Calculated properties

Ge4TeSe3 (P3m1) | r2SCAN+D4 | electron DOS mass 0.77 m0 | minimum interband spacing to the next-higher band over near-edge electron states 0.19 eV | electron effective mass in the lightest direction 0.24 m0 | m*e along the heaviest axis 1.02 m0 | CB to CB+1 separation ΔE at the CBM k-point 0.92 eV | valence-band DOS effective mass 1.67 m0
L12 Pd3Sn (Pm-3m) | r²SCAN | Fermi velocity 3.81 10⁵ m/s
RhBe (Pm-3m) | r2SCAN with the coupling to phonons | γ (r2SCAN) 4.03 mJ/(mol K²)
NaCuS4 (P2/m) | r2SCAN, for the best-conducting or the mean polarisation | lowest plasmon excitation energy (polarization-averaged or polarized along the best-conducting direction) 2.42 eV
KLaPdO3 (C2/m) | r2SCAN, of the electrons alone | n_max − n_min 0.518 | optical refractive index 2.275
ErBeSi (P6_3/mmc) | PBEsol | mean linear thermal expansion coefficient at 300 K (full QHA, PBEsol) 9.0 10⁻⁶/K
TiTcRuSb (P4/nmm) | r2SCAN+rVV10 | cell volume per atom 15.3 A^3/atom
chromium oxyhydroxide (CrO(OH)) (Pmn2_1) | a learned potential, Reuss's bound at 300 K, on a structure that the potential relaxed and DFT didn't | MLFF Reuss bound on the bulk modulus at T = 300 K 185.1 GPa [measured: bulk modulus = 191 GPa (300 K, synchrotron X-ray diffraction to 6.2 GPa)]